DFT results

lutetium(III) nitride (LuN) [F-43m] by r²SCANh => calculated E<sub>g</sub> (direct) 3.366 eV [measured: LuN (Fm-3m): smallest direct gap = 1.6 eV (optical interband edge)]
CsLiZnF<sub>6</sub> [P312] by DFT-LDA (remark: doubtful: it relaxed to a cell whose proportions differ from the given one's by over 8%; without LO-TO splitting) => maximum zone-center phonon frequency (no LO-TO splitting) 467 cm⁻¹
BeCdSeTe [Pmm2], +1.5% isotropic strain within the (100) plane by optPBE-vdW (remark: without LO-TO splitting) => maximum zone-center phonon frequency (no LO-TO splitting) 436 cm⁻¹
Nb<sub>4</sub>B<sub>2</sub>SnTe [P-6m2], [11-20] axis strained uniaxially by +1.2% by r²SCAN => average DOS within approximately ±0.2 eV of the Fermi level 0.377 states/eV per atom, strain energy E<sub>s</sub> 1.344 meV/atom, axial stress under uniaxial loading (tensile positive) 2.167 GPa
In2GaAl2As5 [I-4m2] by r²SCAN => cell volume per atom 25.0 Å³ per atom
Pd<sub>2</sub>AgGa [P4/mmm] by PET-OMat-S (machine-learned potential) => elastic stiffness constant C<sub>44</sub> 55.62 GPa, ν (Hill average) 0.351, isotropic aggregate V<sub>P</sub> 4.135 km s⁻¹, transverse elastic wave velocity in the polycrystal 1.983 km s⁻¹, θ<sub>D</sub> from elastic constants 265.1 K
AuAl [Pnma] by r²SCAN-L => cell volume per atom 17.5 Å³ per atom
V<sub>2</sub>Co [I4/mcm] by MACE-MPA-0 (machine-learned potential) => cell volume per atom 12.5 Å³ per atom